Calculations on a neutral C monovacancy (V_C) (site 2 of 3) in trigonal Ge2PbC3 in P3m1, #156 (24-atom supercell) with r²SCAN yield an average displacement of first-nearest-neighbor atoms away from the defect site of 0.180 angstrom and a greatest distance moved by any host atom of 0.180 angstrom.
Calculations on a (10-10) film of Ti (about 13 Å thick, with Nb for the outermost Ti) with PBE yield an electronic density of states near the Fermi level (within about 0.2 eV) of 1.385 states/eV per atom.
With PET-MAD-S 1.6 (machine-learned potential), we obtain for rhombohedral In4Al4P4Sb3As in R3m, #160 a heat of formation of -0.37 eV/atom.
Calculations on 2H-AlP (10-10) (10.0 Å slab) with LDA yield a surface energy of 0.96 J/m².
With LDA, we obtain for orthorhombic LaTiSi2 (100) in Pmn21, #31 (9.3 Å slab) (remark: doubtful: it includes the strain energy of another functional's geometry) a surface energy of 1.35 J/m².
Calculations on orthorhombic Cs2SnBr2I4 (110) in Imm2, #44 (6.9 Å slab) with HSE06@PBE yield a valence band maximum below the vacuum level of 6.46 eV.
Calculations on monoclinic Bi2Sc2S3Te3 in Cm, #8 with optB88-vdW yield a direction-averaged hole mass mh (harmonic mean) of 0.606 m_e, a GH of 19.37 GPa, a VRH Young's modulus of 48.76 GPa and a Γ-point frequency of the computational cell's topmost phonon branch of 264.6 1/cm.
In the lab, TiSe2 (P-3m1) shows a volume of 21.60 Å³/atom (diffraction). With optB88-vdW, we obtain for 1T-TiSe2 a volume per atom of 22.5 Å³/atom.
Calculations on CuPt-ordered InP0.5As0.5 (11-20) (4.2 Å slab) with HSE06@PBE yield a conduction band minimum below the vacuum level of 3.31 eV.
Calculations on triclinic Cu2ZnSnSTe3 in P1, #1 with PBEsol yield a volume per atom of 25.6 Å³/atom.
Calculations on a neutral Cs monovacancy (V_Cs) in tetragonal CsKHCl in P4mm, #99 (32-atom supercell, elemental reference states) with r²SCAN yield a defect formation enthalpy ΔHf of 3.24 eV.
When Sb2S3 (violet) is measured, the formation enthalpy is -33.9 kcal/mol. Calculations on rhombohedral Sb2S3 in R-3m, #166 with optB88-vdW (remark: doubtful: it includes the strain energy of another functional's geometry) yield a heat of formation of -0.36 eV/atom.
Calculations on SnGeTe2 in Cm with PBE yield a volume per atom of 31.5 Å³/atom.
With LDA, we obtain for the (100) surface of TiSe in Pnma (12.8 Å film) (remark: doubtful: it includes the strain energy of another functional's geometry) a surface energy of 1.97 J/m².
Calculations on Pd4GeSi3 in Pm with PBE yield an electronic density of states near the Fermi level (within about 0.4 eV) of 0.263 states/eV per atom.
Measurements on LaGa2 (P6/mmm) find a band gap of 0 eV (a metal, no gap). Calculations on LaGa2 in Imma with PBEsol yield a theoretical band-gap energy of 0.00 eV.
Calculations on Pb4SOSeTe in P2/m with MACE-MPA-0 (machine-learned potential) yield a GH of 15.30 GPa, a VRH Young's modulus of 40.16 GPa, a Γ-point frequency of the computational cell's topmost phonon branch of 298.5 1/cm, a νH of 0.312, a longitudinal sound velocity vl (polycrystalline) of 2.656 km s⁻¹ and a S-wave velocity of the polycrystalline material of 1.388 km s⁻¹.
With PBEsol, we obtain for orthorhombic AsSbSeTe2 in Imm2, #44 a crystal density of 6.615 g/cm3, an average nearest-neighbor distance of 2.860 angstrom, an a-axis lattice constant of 3.968 angstrom, a b of 5.968 angstrom, a lattice constant c of 22.51 angstrom and an average distance between As and its 6 nearest neighbours of 2.905 angstrom.
Calculations on orthorhombic HfSiO4 (010) in Cmmm, #65 (12.9 Å slab) with BLYP yield a valence band maximum below the vacuum level of 6.95 eV.
Calculations on a neutral Mo monovacancy (V_Mo) (next to 4 S and 2 Se) in orthorhombic ordered MoS0.5Se1.5 in Imm2, #44 (24-atom supercell, elemental reference states) with LDA (remark: doubtful: it includes the strain energy of another functional's geometry) yield a defect formation enthalpy ΔHf of 6.29 eV.
With SevenNet-0 (machine-learned potential), we obtain for tetragonal NbP (110) in I41md, #109 (5.9 Å slab) a surface energy of 1.70 J/m².
Calculations on Sn substituting for Ga in a sheet of NiGa2S4 (1 in 8) with PBE (remark: not the ground state) yield a substitution energy of 1.73 eV.
With LDA, we obtain for the (100) surface of MgCdZnO3 in Imm2 (6.7 Å film) a valence band maximum below the vacuum level of 5.93 eV.
With PBE, we obtain for a neutral Si monovacancy (V_Si) (4-fold site) in rhombohedral ordered Ge0.5Si2.5N4 in R-3m, #166 (28-atom supercell) a net spin magnetic moment per cell of 0.000 μB.